r²SCAN+rVV10 gives YAuTe2 (space group R3m, rhombohedral) (T = 300 K) a lattice thermal conductivity of 0.93 W/m-K, a κ_L (isotopically pure) of 0.94 W/m-K, a κ_L at 100 nm grain size of 0.62 W/m-K, a lattice thermal diffusivity of 0.72 mm²/s, a constant-volume heat capacity of 1.30 MJ/(m³ K) and a heat-capacity-weighted mean anharmonic linewidth relative to frequency (%) of 6.6. r²SCAN+rVV10 predicts that MnSn2Te4 (space group C2/m) (at 300 K) has a phonon thermal conductivity along the a axis of 0.97 W/m-K, a κ_lat (b axis) of 1.3 W/m-K and a LTC along the c-axis of 0.88 W/m-K. r²SCAN+U gives NiInF6 (space group P-1, triclinic) (T = 300 K) a lattice thermal conductivity of 5.3 W/m-K, a κ_L (isotopically pure) of 5.3 W/m-K, a κ_L at 100 nm grain size of 3.9 W/m-K, a lattice thermal diffusivity of 1.9 mm²/s, a constant-volume heat capacity of 2.78 MJ/(m³ K) and a heat-capacity-weighted mean anharmonic linewidth relative to frequency (%) of 3.2. r²SCAN+rVV10 gives BaGa2Se2S2 (space group Cccm, orthorhombic) (T = 300 K) a phonon thermal conductivity along the a axis of 5.8 W/m-K, a κ_lat (b axis) of 2.4 W/m-K and a LTC along the c-axis of 2.0 W/m-K. DFT (r2SCAN) predicts that SnP2N4 (space group Cmm2, orthorhombic) (T = 600 K) has a lattice thermal conductivity of 6.3 W/m-K, a κ_L (isotopically pure) of 6.3 W/m-K, a κ_L at 100 nm grain size of 3.3 W/m-K, a lattice thermal diffusivity of 2.5 mm²/s, a constant-volume heat capacity of 2.54 MJ/(m³ K) and a heat-capacity-weighted mean anharmonic linewidth relative to frequency (%) of 1.5. r²SCAN+U gives MgNi2O3 (space group P-3m1, trigonal) (T = 300 K) a phonon thermal conductivity along the a axis of 24 W/m-K, a κ_lat (b axis) of 24 W/m-K and a LTC along the c-axis of 20 W/m-K. DFT (r2SCAN) gives Ca2AlTaO6 (space group P2_1/c, monoclinic) (T = 300 K) a lattice thermal conductivity of 6.5 W/m-K, a κ_L (isotopically pure) of 6.5 W/m-K, a κ_L at 100 nm grain size of 4.6 W/m-K, a lattice thermal diffusivity of 2.3 mm²/s, a constant-volume heat capacity of 2.83 MJ/(m³ K) and a heat-capacity-weighted mean anharmonic linewidth relative to frequency (%) of 1.8. DFT (r2SCAN) predicts that Ti(AsO4)F (space group C2/c, monoclinic) (T = 600 K) has a lattice thermal conductivity of 3.0 W/m-K, a κ_L (isotopically pure) of 3.0 W/m-K, a κ_L at 100 nm grain size of 2.7 W/m-K, a lattice thermal diffusivity of 1.0 mm²/s, a constant-volume heat capacity of 2.93 MJ/(m³ K) and a heat-capacity-weighted mean anharmonic linewidth relative to frequency (%) of 5.4. DFT (r2SCAN) gives lithium lutetium fluoride (space group I4_1/a, tetragonal) (T = 300 K) a phonon thermal conductivity along the a axis of 5.0 W/m-K, a κ_lat (b axis) of 5.0 W/m-K and a LTC along the c-axis of 6.0 W/m-K. Experiment gives it a thermal conductivity of 5 W/(m K) (in the basal plane, 300 K) and a thermal conductivity of 6.3 W/(m K) (scheelite, single crystal, along c, undoped). DFT (r2SCAN) gives chalcopyrite copper aluminum disulfide (T = 300 K) a phonon thermal conductivity along the a axis of 7.1 W/m-K, a κ_lat (b axis) of 7.1 W/m-K and a LTC along the c-axis of 6.8 W/m-K. r²SCAN+U gives BaSrMnO4 (space group I4mm, tetragonal) (T = 300 K) a phonon thermal conductivity along the a axis of 7.9 W/m-K, a κ_lat (b axis) of 7.9 W/m-K and a LTC along the c-axis of 4.0 W/m-K. DFT (r2SCAN) gives SrMg2MoN4 (space group Pmn2_1, orthorhombic) (T = 300 K) a phonon thermal conductivity along the a axis of 12 W/m-K, a κ_lat (b axis) of 5.9 W/m-K and a LTC along the c-axis of 8.1 W/m-K. DFT (r2SCAN) gives YSc2AlS6 (space group R3, rhombohedral) (T = 600 K) a phonon thermal conductivity along the a axis of 1.8 W/m-K, a κ_lat (b axis) of 1.8 W/m-K and a LTC along the c-axis of 2.0 W/m-K. r²SCAN+rVV10 gives Ca2AsI (space group R-3m, rhombohedral) (T = 600 K) a phonon thermal conductivity along the a axis of 1.4 W/m-K, a κ_lat (b axis) of 1.4 W/m-K and a LTC along the c-axis of 0.78 W/m-K. DFT (r2SCAN) gives Ba2Gd(CO3)2F3 (space group Pbcn, orthorhombic) (T = 300 K) a phonon thermal conductivity along the a axis of 1.5 W/m-K, a κ_lat (b axis) of 1.6 W/m-K and a LTC along the c-axis of 1.6 W/m-K. DFT (r2SCAN) predicts that B2 nickel monoaluminide (T = 600 K) (remark: metallic, and in good metals electrons carry most of the heat; by r2SCAN, their part is 130 W/(m K) at 300 K; the lattice part leaves out scattering by electrons, so may be too high) has a lattice thermal conductivity of 8.3 W/m-K, a κ_L (isotopically pure) of 8.4 W/m-K, a κ_L at 100 nm grain size of 6.3 W/m-K, a lattice thermal diffusivity of 2.4 mm²/s, a constant-volume heat capacity of 3.42 MJ/(m³ K) and a heat-capacity-weighted mean anharmonic linewidth relative to frequency (%) of 3.3. DFT (r2SCAN) predicts that Gd3ScO6 (space group Cmc2_1, orthorhombic) (T = 600 K) has a phonon thermal conductivity along the a axis of 2.0 W/m-K, a κ_lat (b axis) of 1.9 W/m-K and a LTC along the c-axis of 2.7 W/m-K. DFT (r2SCAN) gives Ba6Y2W3O18 (space group R-3m, rhombohedral) (T = 300 K) a phonon thermal conductivity along the a axis of 2.1 W/m-K, a κ_lat (b axis) of 2.1 W/m-K and a LTC along the c-axis of 1.5 W/m-K. r²SCAN+U gives chromium tantalate (space group I4_1md, tetragonal) (T = 600 K) a lattice thermal conductivity of 7.0 W/m-K, a κ_L (isotopically pure) of 7.0 W/m-K, a κ_L at 100 nm grain size of 4.7 W/m-K, a lattice thermal diffusivity of 2.0 mm²/s, a constant-volume heat capacity of 3.48 MJ/(m³ K) and a heat-capacity-weighted mean anharmonic linewidth relative to frequency (%) of 2.9. r²SCAN+U gives Y3FeO6 (space group Cmc2_1, orthorhombic) (T = 300 K) a lattice thermal conductivity of 5.3 W/m-K, a κ_L (isotopically pure) of 5.3 W/m-K, a κ_L at 100 nm grain size of 3.6 W/m-K, a lattice thermal diffusivity of 2.2 mm²/s, a constant-volume heat capacity of 2.47 MJ/(m³ K) and a heat-capacity-weighted mean anharmonic linewidth relative to frequency (%) of 1.9. DFT (r2SCAN) predicts that zinc germanium arsenide (space group P-4m2, tetragonal) (T = 300 K) has a phonon thermal conductivity along the a axis of 28 W/m-K, a κ_lat (b axis) of 28 W/m-K and a LTC along the c-axis of 22 W/m-K. When ZnGeAs2 (I-42d) is measured, the thermal conductivity is 11 W/(m K) (300 K) and the thermal conductivity is 0.11 W/(cm K) (300 K). r²SCAN+U predicts that MgNi4O8 (space group R-3m, rhombohedral) (T = 300 K) has a lattice thermal conductivity of 31 W/m-K, a κ_L (isotopically pure) of 32 W/m-K, a κ_L at 100 nm grain size of 15 W/m-K, a lattice thermal diffusivity of 11 mm²/s, a constant-volume heat capacity of 2.76 MJ/(m³ K) and a heat-capacity-weighted mean anharmonic linewidth relative to frequency (%) of 0.58. DFT (r2SCAN) gives double perovskite Eu2HoTaO6 (T = 300 K) a phonon thermal conductivity along the a axis of 3.7 W/m-K, a κ_lat (b axis) of 3.9 W/m-K and a LTC along the c-axis of 4.0 W/m-K. r²SCAN+rVV10 predicts that CrMo2Se4S2 (space group Pc) (at 600 K) (remark: metallic, and in good metals electrons carry most of the heat; the lattice part leaves out scattering by electrons, so may be too high) has a phonon thermal conductivity along the a axis of 0.83 W/m-K, a κ_lat (b axis) of 23 W/m-K and a LTC along the c-axis of 22 W/m-K. DFT (r2SCAN) gives FeRuP4 (space group P2/m, monoclinic) (T = 600 K) a lattice thermal conductivity of 21 W/m-K, a κ_L (isotopically pure) of 21 W/m-K, a κ_L at 100 nm grain size of 14 W/m-K, a lattice thermal diffusivity of 7.2 mm²/s, a constant-volume heat capacity of 2.88 MJ/(m³ K) and a heat-capacity-weighted mean anharmonic linewidth relative to frequency (%) of 0.68. DFT (r2SCAN) predicts that θ-alumina (T = 300 K) has a phonon thermal conductivity along the a axis of 28 W/m-K, a κ_lat (b axis) of 51 W/m-K and a LTC along the c-axis of 34 W/m-K. As measured, Al2O3 (R-3c) has a thermal conductivity of 37.7 W/(m K) (in the basal plane, 295 K, lock-in micro-thermography). As measured, Al2O3 (sapphire, R-3c) has a thermal conductivity of 0.4 W/(cm K) (single crystal, along c, 300 K). DFT (r2SCAN) gives Ca3V2O3S4 (space group P63) (at 600 K) a lattice thermal conductivity of 0.99 W/m-K, a κ_L (isotopically pure) of 0.99 W/m-K, a κ_L at 100 nm grain size of 0.94 W/m-K, a lattice thermal diffusivity of 0.45 mm²/s, a constant-volume heat capacity of 2.21 MJ/(m³ K) and a heat-capacity-weighted mean anharmonic linewidth relative to frequency (%) of 6.7. DFT (r2SCAN) gives Cu2NiSiS4 (space group Fmm2, orthorhombic) (T = 600 K) a lattice thermal conductivity of 3.3 W/m-K, a κ_L (isotopically pure) of 3.3 W/m-K, a κ_L at 100 nm grain size of 2.0 W/m-K, a lattice thermal diffusivity of 1.4 mm²/s, a constant-volume heat capacity of 2.30 MJ/(m³ K) and a heat-capacity-weighted mean anharmonic linewidth relative to frequency (%) of 4.9. DFT (r2SCAN) gives Mg3Ti2O7 (space group Cmc21) (at 300 K) a phonon thermal conductivity along the a axis of 3.7 W/m-K, a κ_lat (b axis) of 4.1 W/m-K and a LTC along the c-axis of 3.7 W/m-K. r²SCAN+rVV10 gives Ba3LaS4 (space group P2/c) (at 300 K) (remark: metallic, and in good metals electrons carry most of the heat; the lattice part leaves out scattering by electrons, so may be too high) a lattice thermal conductivity of 8.0 W/m-K, a κ_L (isotopically pure) of 8.1 W/m-K, a κ_L at 100 nm grain size of 4.1 W/m-K, a lattice thermal diffusivity of 6.1 mm²/s, a constant-volume heat capacity of 1.31 MJ/(m³ K) and a heat-capacity-weighted mean anharmonic linewidth relative to frequency (%) of 1.2. DFT (r2SCAN) gives La2MgHfO6 (space group P21/c) (at 300 K) a phonon thermal conductivity along the a axis of 4.1 W/m-K, a κ_lat (b axis) of 3.5 W/m-K and a LTC along the c-axis of 4.2 W/m-K. DFT (r2SCAN) gives Hf7TiO16 (space group P1) (at 600 K) a phonon thermal conductivity along the a axis of 2.8 W/m-K, a κ_lat (b axis) of 2.8 W/m-K and a LTC along the c-axis of 2.5 W/m-K.